DFT results

Compound & Symmetry & System & experimental value & Method & Remark & Result \\
\hline
ThSbTe & P4/nmm & biaxial ε$_∥$ = +1.5%, (001) plane & - & r²SCAN & - & calculated E$_g$ 0.00 eV \\
GaAlO3 & R3m & - & GaAlO3 (alloy, R-3c): band gap = 6.45 eV (film, XPS energy-loss onset) & HSE06@PBE & - & calculated E$_g$ 3.64 eV \\
delta-MoN & P63mc & - & MoN (phase not stated): formation enthalpy = -0.369 eV/atom & WC & doubtful: it includes the strain energy of another functional's geometry & formation enthalpy -0.62 eV atom⁻¹ \\
perovskite KCoF$_3$ & - & - & ordered moment = 3.3 μB (perovskite, for Co) & GGA-PBEsol & not the ground state & mean density of states in a window of roughly ±0.2 eV centred on E$_F$ 0.908 states/eV per atom; electron spin polarization in an energy window around E$_F$ -99.86 %; largest atomic spin magnetic moment 2.691 μ_B \\
In$_2$GaPSb$_2$ & I$\bar{4}$m2 & uniaxial [001] strain of -2% & - & PET-OMAD-S (machine-learned potential) & without LO-TO splitting & highest Γ-point phonon frequency 287 1/cm \\
Sr$_3$Fe$_2$VO$_8$ & P1 & - & - & r²SCAN & - & largest atomic spin magnetic moment 4.000 μ_B \\
TiF$_2$Br$_2$ & Cmmm & biaxial ε$_∥$ = +2%, (010) plane & - & PBE+D3(BJ) & - & E$_{strain}$ 7.438 meV/atom; avg. in-plane stress (+ = tension) 2.684 GPa \\
Nb3TaO8 & Cmmm & - & - & SevenNet-0 (machine-learned potential) & - & Hill shear modulus 64.90 GPa; Hill-averaged Young's modulus 177.1 GPa; Poisson's ratio from the Hill-averaged bulk and shear moduli 0.364; speed of sound (longitudinal, polycrystalline) 6.762 km s⁻¹; isotropic aggregate V$_S$ 3.123 km s⁻¹; elastic Debye temperature θ$_D$ 454.7 K \\
CoFe & Cmmm & - & - & LDA & doubtful: it includes the strain energy of another functional's geometry & formation enthalpy 0.05 eV atom⁻¹ \\
spinel CdCr$_2$S$_4$ & Fd$\bar{3}$m & biaxial ε$_∥$ = -1%, (001) plane & unstrained CdCr2S4 (Fd-3m): saturation moment per atom = 0.8286 μB (single crystal, 4.5 K, SQUID magnetometry at 1 T) & GGA-PBE & - & net magnetization 0.86 Bohr magnetons per atom \\
PtMoSeTe3 & - & sheet & - & rev-vdW-DF2 & doubtful & electron work function 4.28 eV \\
Zn$_2$SSe & P3m1 & biaxial ε$_∥$ = -1.2%, (0001) plane & - & HSE06@PBE & - & calculated E$_g$ 2.63 eV \\
MgCd$_2$PbO$_4$ & Amm2 & - & - & LDA & doubtful & directional harmonic mean hole mass ⟨1/m$_h$*⟩⁻¹ 3.344 m0 \\
In2PAs & P-4m2 & - & - & PW91+SOC & doubtful: the gap is so narrow that the bands may be crossed or inverted & calculated direct band gap 0.016 eV \\
CdZn$_3$S$_3$Se & Cm & biaxial ε$_∥$ = +1.6%, (001) plane & - & r²SCAN & - & E$_{strain}$ 3.403 meV/atom; avg. in-plane stress (+ = tension) 1.543 GPa \\
Hf$_2$W$_2$N$_5$ & C2/m & biaxial ε$_∥$ = +1.5%, (001) plane & - & LDA & - & average volume per atom 11.2 Å³ per atom \\